We ran r²SCAN on ZrZn₅ (space group F-43m) and found that its magnetic moment is 0.00 Bohr magnetons per atom.

We ran r²SCAN on KSc₂Hf₅N₈ (space group R-3m) and found that its mass per unit volume is 9.52 g/cm3, its energy relative to the most stable decomposition products is 13 meV atom⁻¹, its cohesive energy Ec is 6.83 eV atom⁻¹ and its D(EF) is 0.19 per eV per atom.

We ran r2SCAN+rVV10 on the (001) surface plane of Sr₁₆Ge₃As₂Te₇ (space group P1) (remark: may be polar) and found that its specific surface energy is 0.66 J/m2.

When the (10-12) surface plane of Ti₃SnN₂ (space group P6₃/mmc) is calculated with r²SCAN, the specific surface energy is 1.30 J/m2.

When the (10-14) surface plane of BaThSbS (space group R3m) is calculated with r2SCAN+rVV10, the specific surface energy is 0.65 J/m2.

We ran r2SCAN+rVV10 on the (10-12) surface plane of Ca₃TeSe₂ (space group P6₃/mmc) and found that its specific surface energy is 0.83 J/m2.

As measured, SiC (R3m) has a band gap of 2.73 eV (24-layer polytype, the lowest indirect exciton gap, at an unstated temperature). We ran r²SCAN on 24R-silicon carbide (space group R3m) and found that its calculated Eg is 2.10 eV.

When AgCuGaAlS4 (space group I-4) is calculated with HSE06, the calculated Eg is 2.67 eV.

When the (011) surface of YNiGe (space group Imm2) is calculated with r²SCAN (remark: on the YNi side of (011), next to Ni and Y), the r2SCAN energy of CH₄ fragments coadsorbed on neighboring sites is -0.11 eV.

We ran HSE06 on CaMgBiI (space group P3m1) and found that its calculated minimum direct band gap is 1.86 eV and its calculated band gap with SOC is 1.29 eV.

We ran r2SCAN+rVV10 on Li₄MgSiTe₄I₂ (space group C222) and found that its heat of formation is -0.92 eV atom⁻¹.

When Zn₃ScN₃ (space group P6₃/mmc) is calculated with r²SCAN, the mass per unit volume is 5.89 g/cm3, the energy relative to the most stable decomposition products is -9 meV atom⁻¹ and the cohesive energy Ec is 3.90 eV atom⁻¹.